[LDA] InTe (Fm-3m), at 1.5 GPa: density of states within about 0.2 eV of the Fermi level = 0.417 states/eV per atom, mean Fermi velocity = 11.10 10⁵ m/s
[r²SCAN+D4] monoclinic C₂H₈AtN (No. 12): volume = 11.9 Å³/atom
[PBEsol] orthorhombic AlCu₂Rh₂Ti₃ (No. 25), +2.4% biaxial strain in the (001) plane: volume = 14.5 Å³/atom
[PBEsol+SOC] tetragonal La₄MgSr (No. 123): density of states within about 0.2 eV of the Fermi level = 1.225 states/eV per atom
[MACE-MPA-0 (machine-learned potential)] FeRhAg (P4/nmm) (remark: not the ground state): shear modulus (Hill average) = 49.40 GPa, Young's modulus (Hill average) = 131.4 GPa, elastic constant C11 = 218.2 GPa, elastic constant C12 = 55.82 GPa, elastic constant C13 = 111.4 GPa, elastic constant C33 = 163.0 GPa
[r2SCAN] monoclinic BaO₁₁Sb₂Ta₂ (No. 8), on the lattice of SrTa2Sb2O11: electron effective mass = 0.55 m_e
[PBEsol] Ba2BiH (P4/nmm): elastic constant C13 = 12.51 GPa, elastic constant C33 = 76.55 GPa, elastic constant C44 = 14.83 GPa, Poisson's ratio (Hill average) = 0.230, longitudinal speed of sound in a polycrystal = 3.030 km/s, transverse speed of sound in a polycrystal = 1.795 km/s
[LDA] tetragonal CrO₄Sc (No. 141), started as I41/amd (remark: doubtful: it includes the strain energy of another functional's geometry): formation energy = -2.78 eV/atom
[HSE06] orthorhombic Cu₂GeS₄Zn (No. 40): onset of strong absorption (10 per μm) = 2.833 eV, reflectance at 589 nm = 21.23 %, refractive index at 589 nm = 2.705, extinction coefficient at 589 nm = 0.095, refractive index at 193 nm = 2.549, extinction coefficient at 193 nm = 1.309 [expt.: Cu2GeS4Zn (I-4): refractive index 2.65 (at 886 nm, variable-angle spectroscopic ellipsometry)]
[SCAN] orthorhombic CGeSi₂ (No. 26): density of states within about 0.2 eV of the Fermi level = 0.066 states/eV per atom
[r2SCAN] BaZn2Si (R3m): elastic Debye temperature = 274.7 K
[EAM (force field)] cubic CoPt₇ (No. 225): volume = 14.5 Å³/atom
[r2SCAN] orthorhombic AlAsB₃P₃ (No. 25): computed smallest direct gap = 0.295 eV
[r2SCAN] orthorhombic CdGaMgTi (No. 47), on the lattice of MgTiZnGa: density of states within about 0.2 eV of the Fermi level = 0.411 states/eV per atom, mean Fermi velocity = 4.673 10⁵ m/s, shear modulus (Hill average) = 70.72 GPa, Young's modulus (Hill average) = 180.4 GPa, Poisson's ratio (Hill average) = 0.276, longitudinal speed of sound in a polycrystal = 5.886 km/s
[r2SCAN] monoclinic CoCu₂Sn₄ (No. 12): density of states within about 0.2 eV of the Fermi level = 0.328 states/eV per atom, shear modulus (Hill average) = 49.20 GPa, Young's modulus (Hill average) = 125.8 GPa, Poisson's ratio (Hill average) = 0.279, longitudinal speed of sound in a polycrystal = 4.368 km/s, transverse speed of sound in a polycrystal = 2.420 km/s
[LDA] CoPt2PdSi4 (Pm): volume = 13.7 Å³/atom
[PBEsol+SOC] tetragonal MnSbSr (No. 129), at 4.5 GPa: computed band gap = 0.00 eV
[HSE06+D3] monoclinic C₆H₂F₄O₂ (No. 14), at 2 GPa: lattice constant a = 6.376 Å, lattice constant b = 4.534 Å, lattice constant c = 9.795 Å, density = 2.239 g/cm³, mean distance to the nearest neighbour = 1.239 Å, shortest distance from C to its first shell of neighbours = 1.338 Å
[PET-OMat-S (machine-learned potential)] tetragonal CoGe₂Ni₃ (No. 99): elastic constant C44 = 29.96 GPa, Poisson's ratio (Hill average) = 0.383, longitudinal speed of sound in a polycrystal = 5.134 km/s, transverse speed of sound in a polycrystal = 2.234 km/s, elastic Debye temperature = 325.3 K
[r²SCAN+rVV10] tetragonal CClN (No. 107): volume = 22.8 Å³/atom [expt.: CClN (Pmmn): volume 21.63 Å³/atom (diffraction)]
[HSE06] hexagonal As₂BaZr (No. 194), +0.5% biaxial strain in the (10-10) plane: computed band gap = 0.00 eV
[PBEsol] orthorhombic NiPt₂Rh₂₁ (No. 71): density of states within about 0.4 eV of the Fermi level = 1.446 states/eV per atom, spin polarisation near the Fermi level = -0.03 %, largest spin moment on one atom = 0.401 μB
[RPA@PBEsol] cubic NiRhTe (No. 216) (remark: doubtful: it includes the strain energy of another functional's geometry): formation energy = 0.00 eV/atom
[HSE06] V2W2Mo3 (C2/m) (remark: doubtful: it includes the strain energy of another functional's geometry): formation energy = -0.11 eV/atom
[PBEsol] trigonal Au₂Li₇ (No. 162): formation energy = -0.25 eV/atom
[HSE06] rhombohedral As₆Ga₆InSb (No. 160), at 6 GPa: computed band gap = 0.79 eV
[r2SCAN] rhombohedral AlMoO₂ (No. 166), at 16 GPa: density of states within about 0.2 eV of the Fermi level = 0.230 states/eV per atom, mean Fermi velocity = 7.088 10⁵ m/s
[r2SCAN] Ni2Cu5 (R-3m): density of states within about 0.2 eV of the Fermi level = 0.622 states/eV per atom, spin polarisation near the Fermi level = -52.33 %, largest spin moment on one atom = 0.632 μB
[rVV10] triclinic CH₃N₃O₂S (No. 2), at 1 GPa: volume = 10.6 Å³/atom [expt.: CH3N3O2S (P-1) at ambient pressure: volume 11.45 Å³/atom (120 K, diffraction)]
[sX-LDA] orthorhombic As₂CsMg₃SbZn (No. 25): computed smallest direct gap = 1.073 eV
[PBEsol] hexagonal AsC₂SbSc₄ (No. 187): volume = 16.7 Å³/atom
[PBEsol] rhombohedral MnO₃Sr (No. 167), spins alternating (0001) planes: density = 5.920 g/cm³, mean distance to the nearest neighbour = 2.037 Å